DFT results

r2SCAN gives ZnTe (applied [110]–[001] shear of +0.75%) a mean lattice thermal conductivity at 300 K of 20.17 W/(m K) and a mean lattice thermal conductivity at 300 K with a single isotope of each element of 21.13 W/(m K). Experimentally, unstrained ZnTe (F-43m) has a thermal conductivity of 18 W/(m K) (300 K).
HSE06 predicts that trigonal NbHf<sub>2</sub>SiC<sub>4</sub> (P3m1) has a lowest optical phonon at the zone centre (negative if imaginary) of 55.74 cm⁻¹.
PET-MAD-S 1.6 (machine-learned potential) gives orthorhombic Pb<sub>3</sub>SnS<sub>2</sub>Se<sub>2</sub> (Cmmm) (P = 2 GPa) a lowest optical phonon at the zone centre (negative if imaginary) of -85.82 cm⁻¹.
LDA predicts that monoclinic Pb<sub>3</sub>CdTe<sub>4</sub> (C2/m) has a bulk modulus of 51 GPa.
r2SCAN+rVV10 gives Hf3ZrSe8 (P-3m1) a lowest optical phonon at the zone centre (negative if imaginary) of 14.93 cm⁻¹.
PBEsol gives rhombohedral Ba<sub>2</sub>CuAu (R3m) a volume of 36.0 Å³ per atom.
HSE06 gives tetragonal Au<sub>2</sub>AgZn (P4/mmm) (remark: without LO-TO splitting) a top optical phonon of 166 cm⁻¹.
WC predicts that tetragonal In<sub>2</sub>AsBi (I-42d) has a volume of 33.2 Å³ per atom.